First-principles data

According to EV93, ordered Mg₀.₈Zn₀.₂O in #87 has a calculated minimum direct band gap of 4.314 eV.
At the hybrid DFT (HSE06) level, LiHfIrGe in #216 (using the LiHfIrSi cell parameters) shows a calculated minimum direct band gap of 2.727 eV.
According to LDA (VWN), bromine chloride in #63 (+1% isotropic strain within the (100) plane) has a calculated minimum direct band gap of 1.851 eV.
At the r²SCAN+rVV10 level, Al₇N₂P₄As in #160 (using the Ga₇N₂P₄As cell parameters) shows a calculated minimum direct band gap of 0.161 eV.
At the HSEsol level, Zn2Al2S2Se3 in P-3m1 shows a calculated minimum direct band gap of 1.641 eV.
According to revPBE0+SOC, ordered Mg₀.₇₅Cd₀.₂₅Se in #166 (using the Mg₃ZnSe₄ cell parameters) has a calculated minimum direct band gap of 3.103 eV.
According to RS-DDH, RuAsTe in #14 (+1.8% [100]/[010] shear strain) has a calculated minimum direct band gap of 1.587 eV.
At the hybrid DFT (HSE06) level, magnesium boron nitride in #123 (under uniaxial strain of +1.2% in the [110] direction) shows a calculated minimum direct band gap of 1.410 eV.
According to DFT-PBEsol, InGaBP₃ in #156 has a calculated minimum direct band gap of 0.216 eV.
According to M11-L, chalcopyrite zinc silicon arsenide (under 1 GPa pressure) has a calculated minimum direct band gap of 1.809 eV. Measurements on ZnSiAs2 (I-42d) at ambient pressure find a smallest direct gap of 2.12 eV (300 K, reflectance spectra).
According to revM11, ordered Mg₀.₂₅Zn₀.₇₅S in #156 has a calculated minimum direct band gap of 8.469 eV. Experimentally, Mg0.25Zn0.75S (alloy, P63mc) has a band gap of 3.95 eV (film, 300 K, optical transmission).
According to HSE06+D3, ordered Si₀.₅Ge₀.₅Cl₂ in #31 (+2% isotropic strain within the (100) plane) has a calculated minimum direct band gap of 2.981 eV, an energy relative to the unstrained structure of 0.438 meV per atom and an average of the two in-plane principal stresses (tension taken as positive) of 0.206 GPa.